Simulation summary

## orthorhombic O9 Pb3 Ti2 Zr1 (Pmm2), neutral O vacancy defect (site 6 of 6), 30-atom cell, from the pure elements
MACE-MPA-0+D3(BJ) (machine-learned potential) results
formation energy E_f: 5.1 eV

## orthorhombic Mn2 O8 S1 Se1 (Amm2)
DFT-r2SCAN results
average volume per atom: 13 Å³ per atom

## monoclinic ordered PdTe0.5Se1.5 (P21)
SevenNet-l3i5 (machine-learned potential) results
ΔEf: -0.3 eV/atom

## rhombohedral Cd1 Mg1 O6 Sn2 (R3), substitutional Bi impurity at the Sn site (site 1 of 2), 1 in 8
RPBE results
total spin moment ms of the cell: 0.925 μB
largest local magnetic moment (spin contribution): 0.134 μB

## InGaAlAs3 (P3m1), (11-20) surface, 8.3 Å film
DFT-PBE results
surface energy: 0.5 J m⁻²

## rhombohedral ordered Ba0.5Sr0.5O (R-3m), (11-20)-oriented surface, 5.7 Å film
vdW-DF-cx results
E_vac − E_VBM: 1.8 eV

## trigonal C1 N1 Ta1 Zr1 (P3m1), neutral Ta vacancy defect, 36-atom cell
DFT-PBE results
density of states within about 0.4 eV of the Fermi energy: 0.276 states/eV per atom

## hexagonal As4 Mg1 Rh6 (P-6m2), substitutional Pt impurity at the Rh site (4-fold site), 1 in 18
DFT-r2SCAN results
density of states within about 0.4 eV of the Fermi energy: 0.442 states/eV per atom

## PdTe2 (P-3m1), (11-20) surface, 8.1 Å film
DFT-PBEsol results
density of states within about 0.2 eV of the Fermi energy: 0.571 states/eV per atom

## rhombohedral C1 Ge1 Si2 (R3m), (11-20)-oriented surface, 6.8 Å film
DFT-PBEsol results
remark: doubtful: it includes the strain energy of another functional's geometry
surface energy: 0.7 J m⁻²

## Ga6As2PSb3 (P31m)
DFT-r2SCAN results
average volume per atom: 25 Å³ per atom

## cubic gallium(III) antimonide, (110)-oriented surface, 13.0 Å film
PBEsol+D3(BJ) results
E_vac − E_VBM: 4.4 eV
lab value: ionisation energy = 4.91 eV ((110) face)

## tetragonal Fe1 Li1 P1 (P4/nmm), (100)-oriented surface, 7.4 Å film
DFT-PBE results
remark: doubtful
average nearest-neighbour interatomic distance: 2.314 Å
slab thickness between the outermost nuclei: 5.519 Å
shortest interatomic contact: 2.137 Å

## tetragonal ordered Mg0.5Zn0.5O (I41/amd)
SevenNet-l3i5 (machine-learned potential) results
ΔEf: -2.0 eV/atom

## CoNiAl2 (Pmma), (100) surface, 4.0 Å film
DFT-PBE results
work function Φ: 4.8 eV

## trigonal ordered Sc0.5Al0.5N (P3m1), substitutional C impurity at the N site (site 2 of 6), 1 in 18
DFT-r2SCAN results
total spin moment ms of the cell: 1 μB
largest local magnetic moment (spin contribution): 0.376 μB